DFT results

DFT-PBEsol run on CrRh3 (Pm-3m, #221) finished: magnetic moment = 0.29 Bohr magnetons per atom
OFR2 run on Heusler VFe2Si, at 7.5 GPa finished: magnetic moment = 0.22 Bohr magnetons per atom
WC run on Co2GaGe (Fm-3m, #225), +4.5% biaxial strain in the (001) plane finished: magnetic moment = 0.29 Bohr magnetons per atom
SOGGA run on Na2MoBr6 (R-3) finished: magnetic moment = 0.22 Bohr magnetons per atom
r2SCAN+rVV10 run on PtCo2 (Cmcm) finished: magnetic moment = 1.40 Bohr magnetons per atom
DFT (LDA) run on Co4Si (I4/m, #87) finished: magnetic moment = 0.82 Bohr magnetons per atom
DFT-PBEsol run on ScFeCo2C (P4/mmm, #123) finished: magnetic moment = 0.20 Bohr magnetons per atom
r2SCAN+rVV10 run on AgCr2BiCl8 (I422, #97) (remark: not the ground state) finished: magnetic moment = 0.67 Bohr magnetons per atom
AM05 run on L12 CrPt3 finished: magnetic moment = 0.66 Bohr magnetons per atom; vs experimental value: saturation moment per atom 0.545 μB (Cu3Au type, 0 K, ordered state)
BEEF-vdW run on Sb2CrO2S3 (I4/mmm, #139) finished: magnetic moment = 0.34 Bohr magnetons per atom
PBEsol+SOC run on Co7Ge (Fm-3m) finished: magnetic moment = 1.23 Bohr magnetons per atom
LDA+U run on AgMnInTe3 (P1, #1) finished: magnetic moment = 0.00 Bohr magnetons per atom
DFT-HSE06 run on CrF4 (P21/c) finished: magnetic moment = 0.40 Bohr magnetons per atom
r2SCAN+D3(BJ) run on CuCd2As2O8 (P-1, #2) finished: magnetic moment = 0.08 Bohr magnetons per atom
DFT-r2SCAN run on Fe6AlGe (P4/mmm, #123) finished: magnetic moment = 1.85 Bohr magnetons per atom
DFT-r2SCAN run on Fr2MnI2Cl4 (I4/mmm, #139), -0.5% biaxial strain in the (001) plane finished: magnetic moment = 0.33 Bohr magnetons per atom
r2SCAN+rVV10 run on WCuNi2 (I-4m2, #119), on the lattice of WPtNi2 finished: magnetic moment = 0.00 Bohr magnetons per atom
rSCAN run on Mn2CoGa (F-43m, #216), +2.4% biaxial strain in the (001) plane finished: magnetic moment = 1.99 Bohr magnetons per atom; vs experimental value: unstrained Mn2CoGa (F-43m): saturation moment per atom 0.5125 μB (polycrystal, 5 K, SQUID VSM magnetisation)
DFT-r2SCAN run on Mn2FeCoAs8 (C2/m, #12) (remark: doubtful: it relaxed to a cell whose proportions differ from the given one's by over 8%) finished: magnetic moment = 0.52 Bohr magnetons per atom
DFT-HSE06 run on hexagonal Fe3Sn, -1.2% biaxial strain in the (0001) plane finished: magnetic moment = 2.14 Bohr magnetons per atom; vs experimental value: unstrained Fe3Sn (P63/mmc): saturation moment per atom 1.7 μB (single crystal, 2 K, SQUID magnetometry)
DFT-HSE06 run on Co4PtNi (P6/mmm, #191), at 3 GPa finished: magnetic moment = 1.54 Bohr magnetons per atom
DFT-r2SCAN run on diiron silicide (P-3m1, #164), +1.5% shear strain between [0001] and [11-20] (remark: doubtful) finished: magnetic moment = 0.67 Bohr magnetons per atom
DFT (LDA) run on Sm2ZnAl (P4/mmm, #123), on the lattice of Sm2ZnIn finished: magnetic moment = 2.99 Bohr magnetons per atom
AM05 run on Mn3Pt (R-3m, #166) finished: magnetic moment = 0.38 Bohr magnetons per atom
PBEsol+U run on H4NiO2Br2 (C2/m) finished: magnetic moment = 0.22 Bohr magnetons per atom
DFT-PBEsol run on Hf2Zr3VN6 (P-62m) finished: magnetic moment = 0.04 Bohr magnetons per atom
DFT-PBEsol run on MnRh2 (C2/m, #12), on the lattice of MnPd2 finished: magnetic moment = 1.05 Bohr magnetons per atom
PBE0 run on Ba2CrSbO6 (Fm-3m, #225), +0.75% biaxial strain in the (111) plane finished: magnetic moment = 0.30 Bohr magnetons per atom
DFT-r2SCAN run on InCrO2 (R-3m, #166) finished: magnetic moment = 0.75 Bohr magnetons per atom
PBEsol+SOC run on anti-ThCr2Si2-type Gd2BiO2, +1% uniaxial strain along [001] finished: magnetic moment = 2.77 Bohr magnetons per atom
N12 run on SrRhF6 (R-3), on the lattice of CaRhF6 finished: magnetic moment = 0.12 Bohr magnetons per atom
DFT-HSE06 run on Ta2NbCo6Ga3 (Immm, #71) finished: magnetic moment = 0.52 Bohr magnetons per atom